Simulation summary

As measured, NaOH (Cmcm) has a formation enthalpy of -425.61 kJ/mol (298.15 K). When tetragonal caustic soda (I41md) is calculated with r²SCAN+D3, the heat of formation is -1.44 eV per atom.
When hexagonal PbCa2Cl6 (P-6) is calculated with r²SCAN+rVV10, the heat of formation is -2.33 eV per atom.
When monoclinic hafnium tungstate (C2) is calculated with r²SCANh, the heat of formation is -2.57 eV per atom.
In experiments on C2H2O4 (P21/c), the formation enthalpy is -827.5 kJ/mol, or -1.072 eV/atom (powder, 298.15 K, solution calorimetry). When beta-oxalic acid (C2H2O4) is calculated with r²SCAN+D4, the heat of formation is -1.07 eV per atom.
When cubic PaNi3S4 (Pm-3n) is calculated with r2SCAN, the heat of formation is -0.96 eV per atom.
We ran r²SCANh on tetragonal NbLi5O5 (I-4) and found that its heat of formation is -2.42 eV per atom.
When hexagonal osmium monoboride is calculated with r2SCAN, the heat of formation is -0.26 eV per atom.
When hexagonal Ta2TiC3 (P63/mmc) is calculated with r2SCAN, the heat of formation is -0.77 eV per atom.